{"formula": "ordered Mg0.5Hg0.5S", "sg": "Cm, monoclinic", "xc": "LDA", "remark": "doubtful", "orientationally averaged effective hole mass (harmonic average) [m_e]": 0.904}
{"formula": "hexagonal diamond Sn", "sg": "P6_3/mmc, hexagonal", "lab value": "Sn (I41/amd): volume 27.05 Å³/atom (diffraction)", "xc": "PET-MAD-S 1.6 (machine-learned potential)", "volume per atom [A^3/atom]": 35.5}
{"formula": "CaAl2P2", "sg": "R-3m, rhombohedral", "case": "constrained to the CaAl2As2 lattice", "xc": "LDA", "remark": "doubtful: the gap is so narrow that the bands may be crossed or inverted", "computed lowest direct bandgap [eV]": 1.128}
{"formula": "α-Zn2V2O7", "sg": "C2/c", "case": "+1% biaxial strain in the (001) plane", "xc": "GGA-PBEsol", "E(ε) − E(0) [meV/atom]": 0.788, "avg. in-plane stress (+ = tension) [GPa]": 0.954}
{"formula": "InBi", "sg": "P4/nmm, tetragonal", "xc": "r2SCAN+rVV10", "computed energy band gap [eV]": 0.00}
{"formula": "CdWN2", "sg": "P6_3mc, hexagonal", "case": "constrained to the ZnWN2 lattice", "xc": "GGA-PBEsol", "DOS near E_F (about ±0.2 eV) [states/eV per atom]": 0.066}
{"formula": "Zn6TiO8", "sg": "Fm-3m", "case": "+1.5% uniaxial strain along [111]", "xc": "HISS", "computed energy band gap [eV]": 4.29}
{"formula": "Rb2PbCd2Se4", "sg": "C2/m, monoclinic", "case": "+2% [010] uniaxial strain", "xc": "GGA-PBEsol", "computed lowest direct bandgap [eV]": 1.792}